Nb₂V₃Al in R3̄m, (112̄0) biaxial strain, ε = -2.4% by HSE12s -> mean atomic volume 14.6 A^3/atom
Y₃Ir₂Pd in P4/mmm by HSE06 -> mean atomic volume 20.3 A^3/atom
Cd₃Pt₄Hg in I4/mmm by PBEsol -> mean atomic volume 16.8 A^3/atom
ScRhNiCd in F4̄3m by HSE06 -> mean atomic volume 15.7 A^3/atom
KAgC2N2 in C2/m by r2SCAN -> mean atomic volume 23.3 A^3/atom [experiment: KAgC2N2 (P-31c): volume = 23.02 Å³/atom (diffraction)]
B20 CoSi in P2₁3, uniaxial [110] strain of +2.4% by r2SCAN -> mean atomic volume 10.6 A^3/atom
B2NP in Pmc21, -1.2% biaxial strain in the (100) plane by PET-OMAD-S (machine-learned potential) -> mean atomic volume 8.4 A^3/atom
CaAcGaO4 in I4mm by PBEsol -> mean atomic volume 13.2 A^3/atom
Hg₄O₂TeS in Cm by r2SCAN -> mean atomic volume 22.4 A^3/atom
MgCd2Hg2Te5 in R3m by r2SCAN -> mean atomic volume 35.1 A^3/atom
La₂Fe₂Al₂C in C2/m by SevenNet-l3i5 (machine-learned potential) -> mean atomic volume 18.6 A^3/atom
Ti₂PtRhCu₂Al₂ in P4̄m2 by SG4 -> mean atomic volume 13.9 A^3/atom
LaPtNiGa in R3m by PBEsol -> mean atomic volume 19.2 A^3/atom
La₂Rh₃Ge in R3̄m, (0001) biaxial strain, ε = -3% by r2SCAN -> mean atomic volume 18.3 A^3/atom
YRhSi in P4/nmm by r2SCAN -> mean atomic volume 18.8 A^3/atom
Rb₂CaCd₂Te₄ in C2/m by r2SCAN -> mean atomic volume 36.8 A^3/atom